Simulation summary

1. ordered Zr0.25Ti0.75Si2 in C222, uniaxial [100] strain of +1%: PET-OMat-S (machine-learned potential) volume 14.9 Å³/atom
2. ordered Si0.5Sn0.5 in P-3m1: PBEsol volume 26.5 Å³/atom
3. wurtzite MgTe, (11-20) in-plane biaxial strain of +2.4%: r2SCAN+rVV10 volume 34.2 Å³/atom [measured: unstrained MgTe (P63mc): volume = 33.00 Å³/atom (diffraction)]
4. LaFeO3 in P3m1: PET-OMat-S (machine-learned potential) volume 14.2 Å³/atom [measured: LaFeO3 (Pnma): volume = 12.11 Å³/atom (diffraction)]
5. ordered Sn0.5Si0.5O2 in Cmmm, (010) in-plane biaxial strain of -0.75%: rigid-ion Morse (force field) volume 10.0 Å³/atom
6. Ag5SnPbO6 in P312: MACE-MPA-0 (machine-learned potential) volume 15.2 Å³/atom
7. VZr2TaSi4 in Pmm2: PBE volume 16.5 Å³/atom
8. cubic Ti2C, (001) in-plane biaxial strain of -0.5%: GFN1-xTB (tight binding) volume 12.6 Å³/atom
9. Mn2Fe3Ni7 in Fmmm, (001) in-plane biaxial strain of -0.5%: MEAM (force field) volume 11.4 Å³/atom
10. Cu2InGaO4 in P-3m1: MACE-MPA-0 (machine-learned potential) volume 12.9 Å³/atom
11. InAl2P3 in P3m1: PBE volume 22.7 Å³/atom
12. Mg3Mn3In2 in C2: PBE volume 18.8 Å³/atom